Computed values

Formula & Space group & Theory & Remark & Theoretical band gap [eV] & measured \\
\hline
Mn$_{3}$GeS$_{4}$ & #139 & HSE06 & - & 1.04 & - \\
technetium ruthenium silicide (Tc$_{2}$RuSi$_{2}$) & #107 & r2SCAN & - & 0.00 & - \\
CaSb3O4I3 & Cm & optB86b-vdW & - & 0.15 & - \\
tantalum selenide (Ta$_{2}$Se) & #129 & r2SCAN & - & 0.00 & band gap 0 eV (a metal, no gap) \\
antiperovskite Nd3PbN & Pm-3m & r2SCAN+rVV10 & 4f levels left out & 0.00 & - \\
barium indium iodide (Ba$_{3}$In$_{2}$I$_{8}$) & #5 & DD-r2SCANH with spin-orbit coupling & - & 3.94 & - \\
BiBrF$_{2}$ & #160 & vdW-DF-cx & - & 3.26 & - \\
La$_{2}$GeF$_{2}$ & #164 & r2SCAN & - & 0.47 & - \\